Computed values

Within LDA (VWN), 1T-SnSSe (+0.75% (0001) biaxial strain) is found to have a m$_{e}$* of 0.30 m_e.
Within revPBE, CoAg [P-6m2] (spins alternating (0001) planes) is found to have an electronic density of states near the Fermi level (within about 0.4 eV) of 1.063 states/eV per atom and a maximum site-projected spin moment of 1.824 μ_B.
Ni$_{3}$Au$_{3}$Sn$_{2}$ [Pm] was studied in PET-OMat-S (machine-learned potential) (remark: without LO-TO splitting), where its highest-frequency Γ mode without LO–TO splitting equals 203 cm-1.
Within DFT (r2SCAN), Zr$_{3}$TiO$_{6}$Te$_{2}$ [Pm] is found to have a cell volume per atom of 16.9 Å³/atom.
h-BN [P6$_{3}$/mmc] was studied in rev-vdW-DF2, where its cell volume per atom equals 9.0 Å³/atom. In experiments on BN (P63/mmc), the volume is 9.04 Å³/atom (diffraction).
Within DFT-PBE, Nb3Mo3PtAl [Pmm2] (-1.5% biaxial strain in the (100) plane) is found to have an electronic density of states near the Fermi level (within about 0.2 eV) of 1.111 states/eV per atom.
Within BLYP, Nb5MoC3B3 [P3m1] (at 7.5 GPa) is found to have a calculated E$_{gap}$ of 0.00 eV.
Hf$_{4}$ZrCN$_{4}$ [R3m] was studied in PET-MAD-S 1.6 (machine-learned potential), where its modulus of rigidity (Hill average) equals 142.1 GPa, its VRH Young's modulus equals 350.8 GPa, its elastic stiffness constant C$_{11}$ equals 401.1 GPa, its elastic stiffness constant C$_{12}$ equals 113.8 GPa, its elastic stiffness constant C$_{13}$ equals 148.0 GPa and its elastic stiffness constant C$_{33}$ equals 360.9 GPa.
Within rev-vdW-DF2, MoO3 [Cmcm] (at 1 GPa) is found to have an a-axis lattice constant of 3.763 Å, a unit cell dimension b of 14.02 Å, a length of lattice vector c of 3.748 Å, a density of 4.836 g/cc, an average nearest-neighbor distance of 1.801 Å and a shortest O–neighbor distance in the first coordination shell of 1.679 Å. In the lab, MoO3 (Pnma) at ambient pressure shows a density of 4.69 g/cm³ (298 K).
Within DFT (r2SCAN), FeB$_{2}$ [P6/mmm] is found to have an electronic density of states near the Fermi level (within about 0.2 eV) of 0.628 states/eV per atom, an average band velocity magnitude at E$_{F}$ of 3.370 10⁵ m/s, a spin polarization P close to the Fermi level of -49.16 % and a maximum site-projected spin moment of 0.914 μ_B.
β-GaN was studied in DFT (LDA), where its calculated E$_{gap}$ equals 1.68 eV. Experimentally, it has a band gap of 3.3 eV (zincblende, 0 K, direct).
Within DFT-PBEsol, CuZn$_{5}$O$_{6}$ [P3m1] (sheared by +1.5% between the [11-20] and [0001] axes) is found to have a maximum site-projected spin moment of 0.232 μ_B, a strain-induced change in total energy of 0.251 meV atom⁻¹ and a shear stress component of 0.455 GPa.
ZnS [P6$_{3}$mc] ((11-20) in-plane biaxial strain of +1.6%, no out-of-plane cell relaxation) was studied in GLLB-SC, where its m$_{e}$* equals 0.20 m_e. Experiment gives unstrained ZnS (hexagonal (C6v)) an electron mass of 0.28 m_e (single crystal).
Within r2SCAN+D3(BJ), TaNbSeSTe$_{2}$ [P3m1] is found to have a cell volume per atom of 24.0 Å³/atom.
Cu$_{2}$GaAlO$_{4}$ [P-3m1] (+2% axial strain along [0001] at fixed cross-section) was studied in DFT-PBEsol (remark: doubtful), where its reciprocal of the direction-averaged inverse hole effective mass equals 4.308 m_e.
Within DFT-PBE, AlGa$_{5}$P$_{6}$ [Cm] is found to have a shortest P–neighbor distance in the first coordination shell of 2.379 Å and a distance from P to its farthest first-shell neighbor of 2.386 Å.